Calculated properties

formula & symmetry & case & theory & volume [Å³/atom] & observed \\
\hline
ordered Ga0.25Al0.75N & Cm, #8 & (001)-plane biaxial strain: -1% & GGA-PBEsol & 10.6 & - \\
Ge2Sc2Te5 & P-3m1, #164 & P-3m1 chemical order, 0% hetero-pairs & rev-vdW-DF2 & 27.5 & - \\
In4Se3S & P-6m2 & - & optB88-vdW & 30.0 & - \\
cristobalite-type boron phosphate & I-4, #82 & - & r²SCAN & 10.5 & volume 10.38 Å³/atom (diffraction) \\